Computed values

Formula & Symmetry & System & Method & Volume [Å³ per atom] & expt. \\
\hline
distorted 1T-NbTe2 & - & - & DFT-r2SCAN & 28 & volume 26.20 Å³/atom (diffraction) \\
Sc1 Sn1 Ti2 & Cmcm & - & r2SCAN+rVV10 & 20 & - \\
N6 Nb3 Zr1 & P21/m & - & DFT-r2SCAN & 11 & - \\
molybdomenite (PbSeO3) & - & - & optB86b-vdW & 16 & volume 15.93 Å³/atom (diffraction) \\
Bi1 Pb1 Tl3 & C2/m & - & r2SCAN+rVV10 & 30 & - \\
Mg8Hg7PbSi16As32 & I-4 & - & HSEsol & 23 & - \\
Cu1 Mg31 O32 & P4/mmm & - & r2SCAN0 & 9 & - \\
Cd11 Hg12 O24 V1 & C2/m & - & DFT-r2SCAN & 16 & - \\
Be2 Se3 Zn1 & Cc & - & DFT-HSE06 & 19 & - \\
B2 Co5 Sc2 Ti1 & P4/mbm & - & DFT-PBEsol & 11 & - \\
Dy1 Hg2 Sn1 & P4/mmm & - & DFT-r2SCAN & 24 & - \\
Mo2 P3 & C2/m & - & DFT-r2SCAN & 16 & - \\
La1 Sb1 Te1 & P4/nmm & - & r2SCAN+rVV10 & 31 & - \\
Mo1 Nb2 Ti1 & Fm-3m & - & DFT-r2SCAN & 17 & - \\
scheelite-type ZrGeO4 & - & - & DFT-r2SCAN & 10 & volume 10.41 Å³/atom (diffraction) \\
Ge1 Li1 Sb1 Se3 & P3m1 & - & r2SCAN+rVV10 & 23 & - \\
Ge1 Hg1 Na1 & P21/c & - & DFT (LDA) & 22 & - \\
Cu7 F48 Li1 Sb8 & Fm-3m & - & DFT-r2SCAN & 16 & - \\
Gd7 La1 Mo12 O48 & Cm & - & DFT-r2SCAN & 18 & - \\
Tb2Ir2In & C2/c & - & DFT-r2SCAN & 22 & - \\
Sr1 Te2 & I4/mcm & - & r2SCANh & 35 & - \\
Bi2 Mg1 Te4 & R-3m & - & r2SCAN+rVV10 & 33 & - \\
Cu2 S3 Se1 Si1 Zn1 & Cm & - & DFT-r2SCAN & 19 & - \\
Ag1 P1 Se1 & Pnma & - & DFT-r2SCAN & 23 & - \\
Ac1 Ir2 & Fd-3m & - & DFT-r2SCAN & 20 & - \\
Cd1 Mg24 S32 Zn7 & P-43m & - & r2SCANh & 22 & - \\
Ba15 Mo1 P48 & P1 & treated as non-magnetic & r2SCAN+rVV10 & 25 & - \\
Bi1 Gd1 S3 & Pnma & - & DFT-r2SCAN & 24 & - \\
Y3Hf2N4 & C2/m & - & DFT-r2SCAN & 15 & - \\
Ba2 Cu1 Zn1 & P63/mmc & - & vdW-DF-cx & 35 & - \\
Fe7 O15 Ti3 & R-3 & - & DFT-r2SCAN & 10 & - \\
Ag2 Mg1 Si1 Te4 & I-4 & - & r2SCAN+rVV10 & 31 & - \\